Experiment gives bulk BiSb3Te6 (alloy, R-3m) a band gap of 0.17 eV (FTIR absorption edge).
Task: estimate the PBEsol+D3 result for a freestanding sheet of BiSb3Te6 (space group No. 6) (1-layer).
Answer: calculated direct band gap 0.904 eV

Q: What does DFT-HSE06 give for WMoTe4 (space group No. 59)?
A: The calculated direct band gap is 1.274 eV.

Q: What does r2SCAN+D3(BJ)-ATM give for the (11-20) facet of GaAlInP3 (space group No. 156) (9.9 Å thick)?
A: The calculated direct band gap is 1.622 eV.

Measurements on bulk Ga0.5In0.5As (alloy, F-43m) find a band gap of 0.81 eV.
Task: estimate the r2SCAN+D4 result for the (11-20) surface of CuPt-ordered InGaAs2 (space group R3m) (8.3 Å film).
Answer: calculated direct band gap 1.366 eV